formula	symmetry	experiment	theory	atomic volume [Å3/atom]
In16RuMo7O48	Cmmm	-	r2SCANh	12
Y5Si3	P63/mcm	-	DFT-r2SCAN	25
VO(AsO4)	Cc	VO(AsO4) (P21/c): volume 11.92 Å³/atom (298 K, diffraction)	r2SCAN+rVV10	12
W3Si4	I4/mmm	-	DFT-r2SCAN	14
Cs5SbTe4O4F26	P1	-	DFT-r2SCAN	18
Sr8Cu4(NO4)(AsO4)7	Pm	-	DFT-PBEsol	15
BaAc2ThGeS3	P4/mmm	-	DFT-r2SCAN	29
ZrTiC	F-43m	-	DFT-r2SCAN	16
KGaTi2O6	C2/c	-	r2SCAN+rVV10	13
LiNbO3-type MgSnO3	-	-	r2SCAN+rVV10	11
BaSrGeO4	P212121	-	DFT-PBEsol	15
Rh4InSn3	R3	-	DFT-r2SCAN	17